crystal & symmetry & case & functional & remark & result & experiment \\
\hline
HfS$_2$Se$_4$Sn$_2$ & Cm & - & HSE06+D3 & - & calculated minimum direct band gap 1.705 eV & - \\
Sn2SeTe & Pmn21 & - & LDA & - & ΔE$_f$ -0.35 eV per atom & - \\
CoCr$_3$ & Pm$\bar{3}$n & -0.8% strain applied along the [001] axis & PBEsol & - & E$_{strain}$ 0.997 meV atom⁻¹; uniaxial tensile stress (negative in compression) -3.541 GPa & - \\
Co$_3$Ni$_2$Pt & P3m1 & - & HISS & - & electronic DOS in a window of about ±0.2 eV centered on the Fermi energy 0.261 states/eV per atom; spin polarisation of the electronic states near the Fermi level -19.05 %; highest spin moment of any atom 2.098 μB & - \\
MnNi$_3$Sc$_2$ & Cmmm & - & PBEsol & - & net spin moment 0.66 Bohr magnetons per atom & - \\
Cu$_2$GeS$_2$Se$_2$Zn & C2 & - & r2SCAN & - & ΔE$_f$ -0.50 eV per atom & - \\
SeV & P6$_3$/mmc & - & LDA & not the ground state & calculated E$_{gap}$ 0.00 eV & - \\
NbCo4Ge6 & I-42m & - & PBEsol & - & ΔE$_f$ -0.23 eV per atom & - \\
MnBeSeTe & P3m1 & on the lattice of ZnBeSeTe & PBEsol & - & net spin moment 1.19 Bohr magnetons per atom & - \\
Fe$_6$PdPt & Fm$\bar{3}$m & - & AM05 & - & electronic DOS in a window of about ±0.2 eV centered on the Fermi energy 1.064 states/eV per atom; spin polarisation of the electronic states near the Fermi level -61.98 %; highest spin moment of any atom 2.624 μB & - \\
urea (CH4N2O) & P-421m & at 3 GPa & HISS & - & calculated minimum direct band gap 7.676 eV; directionally averaged hole effective mass (harmonic mean) 4.184 m_e & CH4N2O (P-421m) at ambient pressure: optical gap = 6.18 eV (optical data) \\
B$_4$CrFe & P6/mmm & - & r2SCAN & doubtful: it relaxed to a cell whose proportions differ from the given one's by over 8% & ΔE$_f$ -0.15 eV per atom & - \\
rocksalt SnTe & Fm$\bar{3}$m & uniaxial strain ∥ [001]: -2.4%, transverse dimensions constant & HSE12 & - & calculated E$_{gap}$ 0.20 eV & unstrained SnTe (Fm-3m): band gap = 0.2 eV \\
MoReS$_4$ & P2$_1$/m & at 8 GPa & r2SCAN+rVV10 & - & calculated E$_{gap}$ 0.00 eV & - \\
CoGeV & P6$_3$mc & - & AM05 & - & electronic DOS in a window of about ±0.2 eV centered on the Fermi energy 0.376 states/eV per atom & - \\
GeO$_4$Zr & Cmmm & - & LDA (VWN) & - & directionally averaged hole effective mass (harmonic mean) 1.798 m_e & - \\
C$_{10}$H$_{10}$Cl$_2$CdN$_6$O$_2$ & P$\bar{1}$ & at 3 GPa & r2SCAN+D3(BJ) & - & volume 9.5 Å³/atom & - \\
Co$_2$FePt & P4/mmm & - & MACE-MPA-0 (machine-learned potential) & - & B$_0$ 202 GPa & - \\
Cd7HgSeTe7 & Pmm2 & - & M06 & - & calculated E$_{gap}$ 1.46 eV & - \\
Au$_2$GaGe$_2$ & Cmc2$_1$ & lattice fixed to that of Au$_2$GaSn$_2$ & r2SCAN & - & electronic DOS in a window of about ±0.2 eV centered on the Fermi energy 0.280 states/eV per atom; G$_H$ 15.46 GPa; VRH-averaged elastic modulus E 29.32 GPa; Poisson's ratio (Hill) -0.052; polycrystalline longitudinal sound velocity 1.874 km/s; S-wave velocity of the polycrystalline material 1.357 km/s & - \\
CuFSeSr & P4/nmm & - & HLE17 & - & median optical transition energy 6.393 eV & - \\
CaO$_8$P$_2$Si & C2/c & -3.6% strain applied along the [001] axis & PET-OMat-S (machine-learned potential) & - & volume 11.2 Å³/atom & - \\
Hf$_5$Mo$_4$ & P$\bar{3}$m1 & - & HSE06 & - & volume 18.9 Å³/atom & - \\
Al$_5$Co$_2$Pt$_2$Rh & P4/mmm & - & HISS & doubtful & B$_0$ 172 GPa & - \\